With PET-OMat-S (machine-learned potential), we obtain for the (10-11) surface of AuCu2Sn4 (R-3m) (11.2 Å film) a surface energy γ of 0.50 J m-2.
With r²SCAN, we obtain for the (112̄0) facet of O3-sodium cobalt oxide (d_slab = 4.3 Å) (remark: doubtful: the run may have ended in a false, metastable or unconverged electronic or spin state) a surface energy γ of 1.68 J m-2.
With r2SCAN+rVV10, we obtain for AuNiPd₂ (P4/mmm, No. 123) a DOS within ~0.2 eV of EF of 0.739 states/eV per atom, an average band velocity magnitude at EF of 3.879 10⁵ m/s, a spin polarization near EF of -66.03 % and a maximum spin magnetic moment on a single atom of 1.106 Bohr magnetons.
With PET-OMAD-S (machine-learned potential), we obtain for AlHg₂KS₄ (I222, No. 23) a lowest ω_opt(Γ) (< 0 if imaginary) of 37.27 cm^-1.
With r²SCAN, we obtain for the (010) surface of NiWO4 (P21/c) (4.7 Å film) a conduction band minimum below the vacuum level of 5.61 eV.
Calculations on P replacing S (P_S) (next to 1 Ca and 5 Sr) in ordered Sr₀.₇₅Ca₀.₂₅S (Cmmm, No. 65) (1 in every 16 substituted) with PBEsol yield a net spin magnetization integrated over the cell of 1 Bohr magnetons.
Calculations on Pt₂NbW (C2/m, No. 12) with PET-OMat-S (machine-learned potential) yield a mean atomic volume of 16.0 Å3/atom.
Calculations on the (112̄0) facet of Au₃BaSi (R3m, No. 160) (d_slab = 10.1 Å) with HSE06 (remark: doubtful: the cells may differ in a second way, such as a distortion that only some of them made, so their differences needn't come from the stated change) yield an E_vac − EF of 3.80 eV.
Calculations on a neutral Ge-site vacancy (V_Ge) in Ir₆YGe₃Si (P6̄m2, No. 187) (33-atom host supercell, chemical potentials taken from the elemental phases) with r²SCAN yield a formation enthalpy of 3.22 eV.
With HSE06, we obtain for Ru substituting for Cu (next to 4 Al and 4 Cu) in β1-Cu3Al (Fm-3m) (1 in 24) a DOS within ~0.4 eV of EF of 0.190 states/eV per atom.
With HSE06, we obtain for Bi replacing Mg (Bi_Mg) in MgCs₃H₅ (I4/mcm, No. 140) (1 in every 4 substituted) (remark: doubtful) a calculated largest spacing between adjacent energy levels near the Fermi level of 1.437 eV.
Calculations on the (100) facet of BiAu₂Y₂ (P4/mbm, No. 127) (d_slab = 7.9 Å) with HSE12 yield an E_vac − EF of 3.75 eV.
With r²SCAN, we obtain for the (110) facet of AlNi₂Nb (P4/mmm, No. 123) (d_slab = 5.9 Å) a calculated bandgap of 0.00 eV. As measured, bulk AlNi2Nb (Heusler, Fm-3m) has a band gap of 0 eV (a metal, no gap).
Calculations on a neutral B-site vacancy (V_B) in Pt₈LaBaB₂ (P6/mmm, No. 191) (36 atoms per supercell) with BEEF-vdW yield a DOS within ~0.4 eV of EF of 0.519 states/eV per atom.
Calculations on a neutral Mo-site vacancy (V_Mo) (site 2 of 2) in ordered W₀.₂₅Mo₀.₇₅S₂ (P6̄m2, No. 187) (48-atom host supercell, chemical potentials taken from the elemental phases) with r2SCAN+D3(BJ) yield a formation enthalpy of 7.18 eV.
With r²SCAN, we obtain for GdNiP (P63/mmc) a DOS within ~0.4 eV of EF of 0.399 states/eV per atom, a spin polarization near EF of 28.91 % and a maximum spin magnetic moment on a single atom of 7.178 Bohr magnetons.
With r2SCAN+SOC, we obtain for NiIn6 (P4/mmm) a DOS within ~0.4 eV of EF of 0.480 states/eV per atom.
With LDA, we obtain for Ru replacing Ir (Ru_Ir) (next to 6 Ir, 4 Mg and 4 Zr) in Ir₃Zr₂Mg (P4/mmm, No. 123) (1 in every 12 substituted) a DOS within ~0.4 eV of EF of 0.503 states/eV per atom.
Calculations on the (101̄0) facet of h-RuScSi (d_slab = 5.9 Å) with r2SCAN+SOC yield a calculated bandgap of 0.00 eV. Experiment gives bulk RuScSi (Pnma) a band gap of 0 eV (a metal, no gap).
With PBEsol, we obtain for ZnHf₂C (P6₃/mmc, No. 194) a formation energy from the elements of -0.57 eV per atom.
With PBEsol, we obtain for europium(II) iodide (P2₁/c, No. 14) a net magnetization of 2.33 Bohr magnetons per atom.
With r²SCAN, we obtain for As replacing Ge (As_Ge) (4-fold site) in GaPd₄Y₂Ge₃ (C222, No. 21) (1 in every 9 substituted) a DOS within ~0.4 eV of EF of 0.472 states/eV per atom.
Calculations on Co₉WVTi (R3m, No. 160) with MS-B86bl yield a DOS within ~0.4 eV of EF of 0.796 states/eV per atom.
Calculations on a neutral La-on-Y antisite in LaYBC2 (I4mm) (25-atom cell, from the pure elements) with PBEsol yield a formation enthalpy of 0.21 eV.